DFT results

delafossite CuAlO2 [#166]
functional: HSE06 hybrid DFT
calculated largest spacing between adjacent energy levels near the Fermi level: 3.478 eV
calculated energy separation between the highest filled and lowest empty states: 3.478 eV

MgZn3STe3 [Amm2]
functional: HSE06 hybrid DFT
calculated largest spacing between adjacent energy levels near the Fermi level: 1.419 eV
calculated energy separation between the highest filled and lowest empty states: 1.419 eV

Ge2PtSe2Te2, isolated sheet
functional: GGA-PBEsol
calculated largest spacing between adjacent energy levels near the Fermi level: 0.761 eV
calculated energy separation between the highest filled and lowest empty states: 0.761 eV

cubic MgZrF6, Bi replacing Zr (Bi_Zr), 1 out of 4
functional: r²SCAN+rVV10
calculated largest spacing between adjacent energy levels near the Fermi level: 4.688 eV
calculated energy separation between the highest filled and lowest empty states: 0.612 eV

AgBC4N4 [#215], Ru replacing Ag (Ru_Ag), 1 out of 4
functional: RS-DDH
calculated largest spacing between adjacent energy levels near the Fermi level: 5.045 eV
calculated energy separation between the highest filled and lowest empty states: 5.045 eV
net spin magnetisation per cell: 3 μ_B
largest local magnetic moment (spin contribution): 1.942 μ_B

Ruddlesden–Popper Sr3Ti2O7, W replacing Sr (W_Sr) (12-fold site), 1 out of 12
functional: DD-r²SCANH
remark: doubtful: the moment doesn't fit the electron count, so bands are partly filled on this k-mesh
calculated largest spacing between adjacent energy levels near the Fermi level: 2.098 eV
calculated energy separation between the highest filled and lowest empty states: 0.000 eV
net spin magnetisation per cell: 3 μ_B
largest local magnetic moment (spin contribution): 1.668 μ_B
measured: undoped Sr3Ti2O7 (layered perovskite, I4/mmm): band gap 3.2 eV

SrBi2O4 [#12], Na replacing Bi (Na_Bi) (site 2 of 2), 1 out of 8
functional: optPBE-vdW
remark: doubtful: the moment doesn't fit the electron count, so bands are partly filled on this k-mesh
calculated largest spacing between adjacent energy levels near the Fermi level: 2.169 eV
calculated energy separation between the highest filled and lowest empty states: 0.000 eV

Ga13Si2Al5B5As25 [#1], distant dopant pair
functional: HSE06 hybrid DFT
calculated largest spacing between adjacent energy levels near the Fermi level: 1.285 eV
calculated energy separation between the highest filled and lowest empty states: 0.000 eV

GeBi4Te7 [#164]
functional: r²SCAN+rVV10
calculated largest spacing between adjacent energy levels near the Fermi level: 0.723 eV
calculated energy separation between the highest filled and lowest empty states: 0.723 eV
measured: band gap 0.21 eV (electrical resistivity)

K2H6CoP2O8 [#12], neutral H vacancy (V_H) (next to 1 O), 38-site supercell
functional: r²SCAN+rVV10
calculated largest spacing between adjacent energy levels near the Fermi level: 1.240 eV
calculated energy separation between the highest filled and lowest empty states: 0.114 eV

monoclinic wolframite ScNbO4
functional: mBJ
calculated largest spacing between adjacent energy levels near the Fermi level: 4.267 eV
calculated energy separation between the highest filled and lowest empty states: 4.267 eV
measured: optical gap 4.8 eV (from a fit with excitons, not a Tauc plot, at room temperature, by diffuse reflectance, on a powder)

GeSiO4 [#47], Cl replacing O (Cl_O) (next to 3 Ge), 1 out of 32
functional: HSE06 hybrid DFT
calculated largest spacing between adjacent energy levels near the Fermi level: 4.285 eV
calculated energy separation between the highest filled and lowest empty states: 0.000 eV